Computed values

strontium tin oxide SrSnO₃ (space group R3̄, #148) by HSE06 -> aa component of the lattice thermal conductivity tensor at 300 K (phonon Boltzmann equation, DFT-HSE06) 8.23 W m-1 K-1, HSE06 phonon thermal conductivity in the b direction at 300 K from Boltzmann transport theory 8.23 W m-1 K-1, phonon thermal conductivity along c at 300 K from Boltzmann transport calculations with the HSE06 hybrid functional 6.08 W m-1 K-1, phonon MFP at 50% of cumulative κL at 300 K from the HSE06 Boltzmann transport equation 65.7 nm, mean phonon thermal conductivity κph at 300 K for isotopically pure material (Boltzmann transport, HSE06) 7.56 W m-1 K-1, four-phonon scattering rate normalized to the total rate for heat-carrying phonons at 300 K (BTE at the HSE06 level) 3.9 % [experiment: SrSnO3 (Pnma): thermal conductivity = 4.5 W/(m K) (polycrystal, 295 K)]